Calculated properties

## Cu$_{2}$ZnSnS$_{3}$Se in Cc, (001)-plane biaxial strain: +3%
r2SCAN results
V/N: 21 Å³/atom

## Pt5Cu in P-62m
PBEsol results
V/N: 15 Å³/atom

## HfPtTe$_{4}$ in P2/m
LDA results
V/N: 27 Å³/atom

## HfTi$_{2}$PdNi$_{3}$As$_{4}$ in Pm
MS-B86bl results
V/N: 15 Å³/atom

## PtPdSn$_{4}$ in P4/mmm
PBEsol results
V/N: 22 Å³/atom

## CoPd2PtTe6 in R-3, at 0.5 GPa
PBEsol results
V/N: 22 Å³/atom

## NbVF$_{6}$ in I4/mmm
PBEsol results
V/N: 16 Å³/atom

## TaNbCo in P4/nbm
r2SCAN results
V/N: 15 Å³/atom

## CrAl in I4$_{1}$/amd
PBEsol results
V/N: 14 Å³/atom

## Ti$_{2}$RuNi$_{2}$Si$_{5}$ in I4mm, ordering with I4mm symmetry, 56% of pairs unlike
r2SCAN+rVV10 results
V/N: 13 Å³/atom

## AlGa in R-3m
LDA results
V/N: 16 Å³/atom

## zirconium trisulphide (ZrS$_{3}$) in Cmcm
r2SCAN+D3(BJ) results
V/N: 21 Å³/atom

## Al$_{6}$N$_{2}$P$_{3}$As in P3m1, (0001)-plane biaxial strain: +1%
LDA results
V/N: 17 Å³/atom

## Nb$_{5}$Cu$_{3}$ in P4/mmm
r2SCAN results
V/N: 16 Å³/atom

## Hf$_{4}$NbMoN$_{6}$ in Amm2
PET-OMat-S (machine-learned potential) results
V/N: 11 Å³/atom

## Mn4OsGa in C2/m
PET-OMat-S (machine-learned potential) results
V/N: 13 Å³/atom

## C$_{18}$H$_{4}$F$_{4}$N$_{4}$Se$_{4}$ in P-1
r2SCAN+D3(BJ) results
V/N: 13 Å³/atom

## Pt$_{3}$AuZn$_{4}$ in P4/mmm
MACE-MPA-0 (machine-learned potential) results
V/N: 15 Å³/atom

## Zn4Cd6SeSTe8 in P1, -1% biaxial strain in the (001) plane
Stillinger-Weber (force field) results
V/N: 30 Å³/atom

## dialuminum triselenide (Al$_{2}$Se$_{3}$) in I4$_{1}$md
HSE06 results
V/N: 28 Å³/atom
measured: Al2Se3 (Cc): volume 24.63 Å³/atom (diffraction)

## Sr$_{2}$CaGa$_{2}$P$_{4}$ in P1, +1% strain applied along the [100] axis
PET-MAD-S 1.6 (machine-learned potential) results
V/N: 24 Å³/atom

## BaAgCuAs$_{2}$ in P4/nmm
PBEsol results
V/N: 21 Å³/atom

## AlSCl in R3m
HSE06+D3 results
V/N: 24 Å³/atom

## Ta$_{5}$Co in P4/mmm
MACE-MPA-0 (machine-learned potential) results
V/N: 17 Å³/atom

## Ga$_{7}$As$_{3}$Bi$_{4}$ in R3m
PET-OMAD-S (machine-learned potential) results
V/N: 28 Å³/atom

## HfZr$_{5}$C$_{3}$N$_{3}$ in Cm, (001)-plane biaxial strain: -1.2%
PET-MAD-S 1.6 (machine-learned potential) results
V/N: 12 Å³/atom

## Cd$_{3}$Hg$_{2}$S$_{5}$ in Imm2
LDA results
V/N: 24 Å³/atom

## L12-ordered CoPt$_{3}$, +0.75% strain applied along the [110] axis
MACE-MPA-0 (machine-learned potential) results
V/N: 15 Å³/atom
measured: unstrained CoPt3 (Pm-3m): volume 14.06 Å³/atom (diffraction)

## UCuBi$_{2}$ in P4/nmm
SevenNet-0 (machine-learned potential) results
remark: not the ground state
V/N: 24 Å³/atom

## Ru$_{2}$NiGe$_{2}$ in I4mm
PBEsol results
V/N: 13 Å³/atom

## FePd2Rh in I-4m2
LDA results
V/N: 13 Å³/atom

## Mo3CAs in Cmcm, +1.5% biaxial strain in the (001) plane
MACE-MPA-0 (machine-learned potential) results
V/N: 13 Å³/atom